compound	space group	system	measured	theory	remark	result
LaCoPO	P4/nmm	-	ordered moment 0.295 μB (powder, for Co, dc magnetisation in the ferromagnetic phase)	MS0	-	density of states N(E) averaged over approximately EF ± 0.2 eV 0.245 states/eV per atom; electron spin polarization in an energy window around EF 21.72 %; maximum atom-resolved spin moment 0.590 μB
CsSnFBr2	P-1	neutral V_Br center (site 1 of 2), 30-atom simulation cell	-	r²SCAN	-	total spin magnetic moment of the cell 1 μB; maximum atom-resolved spin moment 0.087 μB
Y3CuSiS7	P6_3	Te_S center (site 1 of 3), 1 of 28 replaced	-	PET-OMat-S (machine-learned potential)	-	ΔE_sub 1.62 eV
La3ScO6	Amm2	(010) surface, 4.7 Å film	-	r2SCAN+D3(BJ)	-	EA 2.44 eV
Ca2Ir3PdGe4	P-4m2	neutral Pd-on-Ca antisite, 30-atom cell, from the pure elements	-	HSE	doubtful: it includes the strain energy of another functional's geometry	formation enthalpy 1.88 eV
Zr3TiN4H4	I4mm	-	-	GGA-PBEsol	-	average volume per atom 10.9 Å³/atom
wurtzite-stannite MgCu2SiS4	-	Ga_Cu center, 12.5% Ga doping	-	HSE	-	lattice parameter a 7.502 Å; cell parameter along the b axis 6.651 Å; c 6.245 Å; average distance from the impurity site to the 4 nearest atoms 2.720 Å; relative change in volume per atom 2.578 %
PtAg2(100) surface	P2/m	film thickness 20.8 Å	-	r2SCAN+SOC	doubtful: it includes the strain energy of another functional's geometry	surface formation energy 1.09 J/m^2
BeSiSb2(110) surface	I-42d	film thickness 6.1 Å	-	HSE	doubtful	work function Φ 5.08 eV
FeZn(110) surface	P4/mmm	film thickness 10.7 Å	-	HISS	-	theoretical E_gap 0.00 eV
LaCoIrGe2	I-4m2	neutral Co_Ge center, 25-atom supercell, referenced to the pure elements	-	r2SCAN+rVV10	doubtful	formation enthalpy 1.68 eV
TiSn3SSe7	Pm	Sb_Se center (site 3 of 7), 1 of 14 replaced	-	rVV10	doubtful: a label or description may not fit the structure that was computed	ΔE_sub 0.43 eV
Pb4Cd2Te5Se	C2/m	-	-	HSE	-	average volume per atom 31.7 Å³/atom
Co5Ni3Ag2	P3m1	Rh substituting for Co (site 5 of 5), 6.67% Rh	-	r²SCAN	-	density of states N(E) averaged over approximately EF ± 0.4 eV 0.759 states/eV per atom; electron spin polarization in an energy window around EF -64.02 %; total spin magnetic moment of the cell 33.71 μB; maximum atom-resolved spin moment 2.034 μB
Ti3Ru	Immm	-	-	GGA-PBEsol	-	average volume per atom 15.2 Å³/atom
RbMnO6I	P312	neutral H_i center, 27-atom simulation cell	-	GGA-PBEsol	-	total spin magnetic moment of the cell 8 μB; maximum atom-resolved spin moment 2.179 μB